Calculated properties

When cubic perovskite cesium calcium chloride is calculated with DFT-LDA, the lattice constant a is 5.249 Å, the density is 3.207 g/cm³ and the mean distance to the nearest neighbour is 2.842 Å. In the lab, CsCaCl3 (Pm-3m) shows a = 5.399 Å (cubic perovskite, 260 K, neutron powder diffraction) and a density of 2.9 g/cm³. We ran GGA-PBEsol on Cu2InAlO4 (P-3m1) (+1.5% biaxial strain in the (10-10) plane) (remark: doubtful) and found that its strain normal to the (10-10) plane is -1.544 %.